Calculations on Sc4TiVNi6 [C2/m, no. 12] (at 5 GPa) with PBEsol yield a cell volume per atom of 13.9 Å³/atom.

With PET-OMAD-S (machine-learned potential), we obtain for Ti6Zn2As [P-62m, no. 189] a cell volume per atom of 15.8 Å³/atom.

Calculations on ZnO (zinc oxide) (+1% uniaxial strain along [11-20]) with r²SCAN yield a cell volume per atom of 11.8 Å³/atom. When unstrained ZnO (P63mc) is measured, the volume is 11.90 Å³/atom (298 K, diffraction).

Calculations on Ti3AlN4 [Pm-3m, no. 221] with PBEsol yield a cell volume per atom of 9.1 Å³/atom.

Calculations on Al3N2As [I-4m2] with r²SCAN yield a cell volume per atom of 13.7 Å³/atom.

With LDA, we obtain for MgHg3SeTe3 [R3m, no. 160] a cell volume per atom of 32.0 Å³/atom.

Calculations on MgLiAgTiSe4 [I-4] with PET-MAD-S 1.6 (machine-learned potential) yield a cell volume per atom of 25.4 Å³/atom.

With r²SCAN, we obtain for BaCa3Se4 [P4/mmm, no. 123] a cell volume per atom of 29.2 Å³/atom.

Calculations on Mg2STe [R3m, no. 160] (+1.5% biaxial strain in the (0001) plane) with AM05 yield a cell volume per atom of 29.0 Å³/atom.

With GFN1-xTB (tight binding), we obtain for InAl2P3 [I-4m2, no. 119] (-1% biaxial strain in the (001) plane) a cell volume per atom of 22.9 Å³/atom.

With B3PW91, we obtain for KSbO2 [C2/c, no. 15] a cell volume per atom of 19.9 Å³/atom.

With PBEsol, we obtain for Ca3Au2 [P-3m1, no. 164] a cell volume per atom of 27.0 Å³/atom.

Calculations on PdAuZn [Cm] with LDA yield a cell volume per atom of 14.5 Å³/atom.

Calculations on CdNbCu4 [F-43m, no. 216] with PBEsol yield a cell volume per atom of 13.5 Å³/atom.

With PBEsol, we obtain for Y3RuNi2 [P4/mmm, no. 123] a cell volume per atom of 18.7 Å³/atom.

Calculations on LaScN2 [P3m1, no. 156] with r²SCAN yield a cell volume per atom of 14.8 Å³/atom.

With LDA, we obtain for Fr2K2OBrCl [I4mm, no. 107] a cell volume per atom of 32.0 Å³/atom.

With LDA, we obtain for NiSi2 [Fm-3m] a cell volume per atom of 12.7 Å³/atom. Experiment gives it a volume of 13.17 Å³/atom (diffraction).

Calculations on Al4P3As [Amm2, no. 38] (-1.5% biaxial strain in the (010) plane) with PET-OMat-S (machine-learned potential) yield a cell volume per atom of 21.1 Å³/atom.

Calculations on MgZnO2 [Pmmn, no. 59] (at 4 GPa) with PBEsol yield a cell volume per atom of 9.3 Å³/atom.

Calculations on In3GaNAs3 [Cm, no. 8] with PBEsol yield a cell volume per atom of 23.1 Å³/atom.

With HSE06, we obtain for BaPbPtO3 [C2/m, no. 12] (remark: doubtful: this method may have relaxed the cell to another structure than the given one) a cell volume per atom of 17.2 Å³/atom.

Calculations on SnSiO4 [I-4, no. 82] with rigid-ion Morse (force field) (remark: doubtful) yield a cell volume per atom of 22.5 Å³/atom.

With SevenNet-l3i5 (machine-learned potential), we obtain for Sr3GeO5 [P-43m] a cell volume per atom of 17.0 Å³/atom.